* C5 Ge1 Si4 (#160), at the lattice parameters of SnSi4C5: GFN1-xTB (tight binding) electron effective mass 0.57 m_e
* In2 N1 P1 (#187): LDA (remark: doubtful) density of states within about 0.2 eV of the Fermi level 0.201 states/eV per atom
* Hf1 Nb2 O8 Zr1 (#115), +2% isotropic strain within the (001) plane: PET-MAD-S 1.6 (machine-learned potential) volume 11.1 Å³/atom
* As1 Ga1 In1 Sb1 (#25): LDA volume 27.7 Å³/atom
* Ir3 O8 V1 (#65): vdW-DF-C09 magnetic moment 0.05 μB/atom
* In1 N7 Sc3 Y3 (#160), +0.75% isotropic strain within the (0001) plane: PBE calculated smallest direct gap 0.934 eV
* Bi3 In1 Te6, nanosheet: PBEsol (remark: doubtful) electron affinity 4.88 eV
* K2 Na1 Nb3 S9 (#156): rSCAN (remark: doubtful: it includes the strain energy of another functional's geometry) formation energy -1.08 eV/atom
* Cr6PGe5 (R32): SevenNet-l3i5 (machine-learned potential) (remark: doubtful: it relaxed to a cell whose proportions differ from the given one's by over 8%) elastic constant C44 82.04 GPa
* I2 O1 Sr2 (#72), +0.5% isotropic strain within the (100) plane: PBE volume 33.1 Å³/atom [measured: unstrained I2 O1 Sr2 (Ibam): volume = 31.09 Å³/atom (173 K, diffraction)]
* O6 Pb2 Ti1 Zr1 (#25), +0.5% isotropic strain within the (010) plane: LDA energy relative to the unstrained cell 0.473 meV/atom, mean in-plane stress, positive in tension 1.069 GPa
* Cu1 O1 (#131): AM05 density of states within about 0.2 eV of the Fermi level 0.548 states/eV per atom, mean Fermi velocity 3.029 10⁵ m/s
* B7 N8 Sc1 (#35): PBE+D3(BJ) formation energy -0.94 eV/atom
* C40 VSi2 (#181), -1.5% isotropic strain within the (10-10) plane: PBE calculated band gap 0.00 eV [measured: unstrained VSi2 (P6222): band gap = 0 eV (a metal, no gap)]
* Mo2STe3 (P3m1), +2% biaxial strain in the (0001) plane: rev-vdW-DF2 lattice constant a 3.507 Å, lattice constant c 13.45 Å, density 7.033 g/cm³, mean distance to the nearest neighbour 2.645 Å, shortest distance from Mo to its first shell of neighbours 2.474 Å, longest distance from Mo to its first shell of neighbours 2.746 Å
* Ge2 S1 Se1 Sn2 Te2 (#6), -1.5% isotropic strain within the (001) plane: LDA mean in-plane stress, positive in tension -1.316 GPa
* Hf1 S4 Zr1 (#164), +0.8% isotropic strain within the (0001) plane: GW (G0W0@PBE) calculated band gap 1.60 eV
* Al2 Co6 Eu3 (#229): PBE+U lattice constant a 9.086 Å
* willemite-II Si3N4 (#220): CHGNet 0.3.0 (machine-learned potential) volume 9.8 Å³/atom [measured: Si3N4 (P63/m): volume = 10.40 Å³/atom (295 K, diffraction)]
* MnTiO3 (R3c): PBE volume 10.9 Å³/atom [measured: MnTiO3 (R-3): volume = 10.89 Å³/atom (diffraction)]
* As1 O5 V1 (#2), +3% isotropic strain within the (001) plane: LDA (remark: doubtful) electron effective mass 4.59 m_e
* TlAlAs2 (P4/mmm), at 4.5 GPa: PBE (remark: doubtful) density of states within about 0.2 eV of the Fermi level 0.350 states/eV per atom
* wurtzite InSb (P63mc), +1% biaxial strain in the (11-20) plane: LDA volume 34.1 Å³/atom [measured: unstrained InSb (F-43m): volume = 33.98 Å³/atom (diffraction)]
* Ag1 Ni1 (#166): LDA (remark: doubtful: it includes the strain energy of another functional's geometry) energy relative to the P4/mmm structure -3.80 meV/atom
* Mo1 Pt1 (#187), ε_biax = -3% in the (0001) plane, all other strains zero: PET-OMat-S (machine-learned potential) energy relative to the unstrained cell 50.69 meV/atom, mean in-plane stress, positive in tension -19.00 GPa
* C1 N1 Nb1 Ta1 (#156), -1.2% isotropic strain within the (0001) plane: PBE lattice constant a 3.228 Å, lattice constant c 5.969 Å, density 9.245 g/cm³, mean distance to the nearest neighbour 2.040 Å, shortest distance from C to its first shell of neighbours 2.041 Å, longest distance from C to its first shell of neighbours 2.084 Å
* As4 Ge3 (#220), ε_biax = +1.6% in the (001) plane, all other strains zero: SevenNet-l3i5+D3(BJ) (machine-learned potential) (remark: without LO-TO splitting) highest zone-center phonon 233 cm-1
* cubic Ba2BiTaO6, ε_[001] = -0.75%, uniaxial: LAK calculated band gap 3.31 eV [measured: Ba2BiTaO6 (R-3): band gap = 3.2 eV (film, 40 nm, optical absorption)]
* Ag1 Au1 Sn1 (#139): MACE-MPA-0 (machine-learned potential) shear modulus (Hill average) 15.37 GPa, Young's modulus (Hill average) 42.77 GPa, elastic constant C11 78.13 GPa, elastic constant C12 65.37 GPa, elastic constant C13 56.51 GPa, elastic constant C33 80.42 GPa
* Al4 Ni3 Pt1 (#6): PBE (remark: without LO-TO splitting) highest zone-center phonon 375 cm-1
* thortveitite-type Cd2As2O7: PET-MAD-S 1.6 (machine-learned potential) volume 13.7 Å³/atom [measured: volume = 13.55 Å³/atom (293 K, diffraction)]
* Ge1 Si3 Sn4 (#25): r²SCAN volume 27.5 Å³/atom